We ran r²SCAN+U on FeUO<sub>4</sub> [Pca2<sub>1</sub>] and found that its volume is 12.8 Å³ per atom. In the lab, FeUO4 (Pbcn) shows a volume of 12.42 Å³/atom (diffraction).

When Y<sub>2</sub>NS [R-3m] is calculated with r²SCAN, the volume is 17.7 Å³ per atom.

When ScInS3 [Cmc21] is calculated with r²SCAN, the volume is 24.1 Å³ per atom.

When MgPdAl [Imma] is calculated with r²SCAN, the volume is 16.5 Å³ per atom.